formula & space group & functional & result & expt. \\
\hline
Cr$_{2}$FeKO$_{8}$ & C2/m & PBEsol+DMFT at 600 K, paramagnetic & largest instantaneous local moment along one axis by DMFT 4.61 μB; paramagnet's largest lasting local moment along one axis by DMFT 4.6 μB; gap of the paramagnet by DMFT 1.8 eV & - \\
Cs$_{2}$GeSe$_{3}$ & C2/m & GGA-PBE & net moment 0.00 μB per atom & - \\
NbO$_{4}$Rh & Cmm2 & r2SCAN meta-GGA & energy of formation -2.06 eV per atom & - \\
germanium(IV) sulfide & C2/m & GGA-PBE & volume 24.9 Å³ per atom & GeS2 (I-42d): volume = 22.88 Å³/atom (diffraction) \\
O$_{6}$PaRa$_{2}$Y & Fm$\bar{3}$m & r2SCAN meta-GGA & density 8.28 g/cm³; energy above competing phases -96 meV/atom; cohesive energy 6.63 eV/atom & - \\
AlCs$_{2}$F$_{6}$V & I4/mmm & r2SCAN meta-GGA & density 4.41 g/cm³; energy above competing phases 164 meV/atom; cohesive energy 4.59 eV/atom & - \\
AgBK$_{2}$Se$_{4}$ & P$\bar{1}$ & r²SCAN+rVV10 & calculated band gap 1.59 eV & - \\
Pt$_{2}$SnY & P6$_{3}$/mmc & r2SCAN meta-GGA & energy of formation -1.08 eV per atom & - \\
F$_{4}$Ga$_{2}$O$_{10}$S$_{3}$ & P1 & r²SCAN+rVV10 & shear modulus 18.6 GPa; Young's modulus 47.8 GPa & - \\
Pd$_{2}$PtRb$_{6}$ & P$\bar{3}$m1 & GGA-PBE & volume 44.9 Å³ per atom & - \\
Gd$_{2}$O$_{7}$Os & P$\bar{1}$ & r2SCAN meta-GGA & largest atomic moment 6.82 μB; magnetisation 0.00 T; lead of parallel spins over the best other order -2 meV per magnetic atom & - \\
Li$_{7}$Sn$_{2}$ & Cmmm & GGA-PBE & energy of formation -0.38 eV per atom & formation enthalpy = -360.9 kJ/mol, or -0.4156 eV/atom (powder, calorimetry) \\